Calculated properties

Pt3RhLa2Si4 (C222, #21), Sr replacing La (SrLa), 1 in every 6 substituted by optPBE-vdW => D(E) averaged from about 0.4 eV below to about 0.4 eV above EF 0.507 states/eV per atom
ramsdellite TiO2 (Pnma, #62) by DD-PBE0 => calculated largest eigenvalue gap in the neighborhood of the Fermi level 4.179 eV, calculated occupied-unoccupied gap 4.179 eV; vs experimental value: TiO2 (phase not stated): band gap = 3.0 eV (298 K)
InAsS2Se2 (C2) by DFT (PBEsol) => mh* (harmonic average over directions) 0.750 mₑ
Ni8Co4Fe (C2/m, #12), (110) surface, 9.5 Å thin film by HISS (remark: doubtful: it includes the strain energy of another functional's geometry) => E_surf 1.19 J/m2
ZnSe (P42/mnm) by r²SCAN+D3(BJ) => volume 23.5 Å³ per atom; vs experimental value: ZnSe (F-43m): volume = 22.55 Å³/atom (diffraction)
Cd5S3Se2 (C2), neutral Se-on-S antisite (site 1 of 2), 30-atom cell, from the pure elements by DFT (PBEsol) => E_f 0.17 eV
Pt2Fe (P63/mmc, #194), (11-20) surface, 8.6 Å thin film by DFT-LDA (remark: doubtful) => spin polarization P close to the Fermi level -54.08 %
Na4Ba4Se3SF4 (I4mm, #107) by vdW-DF2 (remark: doubtful) => mh* (harmonic average over directions) 1.052 mₑ
Al3Co2Ir (P4/mmm, #123), neutral Ir on the Al site (IrAl) (next to 6 Al and 8 Co), cell size N_atoms = 24 by DFT (PBEsol) => avg. 1NN radial relaxation around the defect (+ outward, − inward) 0.012 Å, maximum displacement of a host atom from its unrelaxed position 0.050 Å
Nb3TaC2 (Pmn21, #31) by vdW-DF2 => D(E) averaged from about 0.4 eV below to about 0.4 eV above EF 0.401 states/eV per atom
Ga3Cu2Fe (P4/mmm, #123) by hybrid DFT (HSE06) => calculated band gap 0.00 eV
AlAgLa4 (P4/mmm, #123), (101) surface, 10.9 Å thin film by r²SCAN+SOC => vacuum work function 2.54 eV
Zn3Au9La (P-1, #2), neutral Zn-site vacancy (VZn) (6-fold site), cell size N_atoms = 26 by DFT (PBEsol) => D(E) averaged from about 0.4 eV below to about 0.4 eV above EF 0.343 states/eV per atom
Pd2LaMg2 (I4/mmm, #139), (100) surface, 10.3 Å thin film by PET-OMat-S (machine-learned potential) => E_surf 0.88 J/m2
Pt2V2S3Se5 (P1, #1), Cr replacing vanadium (Cr(V)) (next to 3 S and 3 Se), 1 in every 4 substituted by rVV10 => D(E) averaged from about 0.4 eV below to about 0.4 eV above EF 0.404 states/eV per atom, spin polarization P close to the Fermi level 47.37 %, net spin magnetization integrated over the cell 4.948 Bohr magnetons, largest atomic spin magnetic moment 2.607 Bohr magnetons
RhMnTiGe, (110) film, approximately 13 Å thick, with Pb on the outermost Ge sites by HSEsol => calculated band gap 0.00 eV
Ni2PdCo (R3m, #160), (11-20) surface, 7.7 Å thin film by DFT (PBEsol) => net magnetic moment μ 0.88 μB/atom
Ga2MnMg6, (10-10) film, around 14 Å in thickness, indices relative to the ordered structure's axes, outermost Ga exchanged for Al by BEEF-vdW => D(E) averaged from about 0.2 eV below to about 0.2 eV above EF 0.625 states/eV per atom, spin polarization P close to the Fermi level -38.27 %, largest atomic spin magnetic moment 3.375 Bohr magnetons
Hf2CuSi4 (Cmcm), (001) surface, 3.6 Å film by hybrid DFT (HSE06) => vacuum work function 4.47 eV
CdLiCsTe2 (I-4m2, #119) by DFT (r2SCAN) => incompressibility 20 GPa
C11b PdTi2, Pt replacing Pd (PtPd), 20% Pt-doped by DFT (PBEsol) => D(E) averaged from about 0.4 eV below to about 0.4 eV above EF 0.751 states/eV per atom
GaScMg (Pnma, #62), (001) surface, 4.1 Å thin film by DFT (PBEsol) => E_surf 1.26 J/m2
In2AuNi (P-3m1, #164), (11-20) surface, 6.2 Å thin film by HISS (remark: doubtful: it includes the strain energy of another functional's geometry) => E_surf 0.95 J/m2
Al2PAs (I-42d, #122), (110) surface, 9.8 Å thin film by DFT (PBEsol) => ionization potential 5.54 eV